hcp Ca [P63/mmc] by PET-OMAD-S (machine-learned potential) -> elastic constant C44 7.43 GPa, highest zone-centre vibration of the computed cell 155.2 cm⁻¹, Poisson's ratio (Hill average) 0.306, longitudinal speed of sound in a polycrystal 4.170 km/s, transverse speed of sound in a polycrystal 2.203 km/s, elastic Debye temperature 213.3 K; vs experiment: Ca (Fm-3m): transverse speed of sound 2.49 km/s; Ca (fcc, Fm-3m): Poisson's ratio 0.31 (polycrystal); Ca (phase not stated): Debye temperature 230 K (approximate value); Ca (α (Cu type, fcc), Fm-3m): longitudinal speed of sound 4180 m/s
CdMg4O5 [I-4m2, #119], sheared by +4.5% between the [001] and [100] axes by DFT-PBEsol -> energy relative to the unstrained cell 4.680 meV/atom, shear stress 2.635 GPa
TiRuGe [P-62m, #189] by MACE-MPA-0 (machine-learned potential) (remark: doubtful: it relaxed to a cell whose proportions differ from the given one's by over 8%) -> lowest optical phonon at the zone centre (negative if imaginary) 78.01 cm⁻¹
NaBeAs [P-6m2, #187] by hybrid DFT (HSE06) -> lattice constant a 3.795 Å, lattice constant c 4.583 Å, density 3.107 g/cm³, mean distance to the nearest neighbour 2.517 Å; vs experiment: NaBeAs (Ni2In type, P63/mmc): density 3.16 g/cm³ (directly measured density)
Cs3WO3F3 [R3, #146] by DFT (r2SCAN) -> static permittivity 8
ScS2 [C2/m, #12] by r²SCAN+D3(BJ) -> mean electronic relative permittivity 8.011, long-wavelength refractive index (mean over directions) 2.830
trigonal barium disilicide [P-3m1, #164], -2.4% axial strain in the [0001] direction by hybrid DFT (HSE06) -> lowest optical phonon at the zone centre (negative if imaginary) 147.4 cm⁻¹
ZnWO4 [P2/c] by r²SCAN+SOC -> calculated smallest direct gap 3.335 eV
Al5P4As [Imm2, #44] by DFT-PBEsol -> energy of formation -0.5 eV/atom
Mg3Sc4Hf [P4/mmm] by DFT-PBEsol -> phonon-limited resistivity at 300 K 45 μΩ cm
Ag2MnSnSe4 [I-42m, #121], lattice fixed to that of Ag2CdSnSe4 by DFT (r2SCAN) -> calculated band gap 0.1 eV
Si5C3Ge2 [I-4m2, #119], (001) in-plane biaxial strain of -0.8% by DFT (r2SCAN) (remark: without LO-TO splitting) -> top optical phonon 723 cm-1
PbCd3SeS3 [Cm] by LAK (remark: doubtful) -> hole mass (harmonic mean over directions) 1.060 m_e
AgLaF4 [P4/mmm, #123] by DFT (LDA) -> volume 15 Å³/atom
In4Co4BiSb3 [P-43m, #215], +2% strain along the [110] axis, no transverse cell relaxation by PET-OMat-S (machine-learned potential) -> lowest optical phonon at the zone centre (negative if imaginary) 53.92 cm⁻¹
SnAuAgIn [I-4m2, #119] by DFT (r2SCAN) (remark: without LO-TO splitting) -> top optical phonon 136 cm-1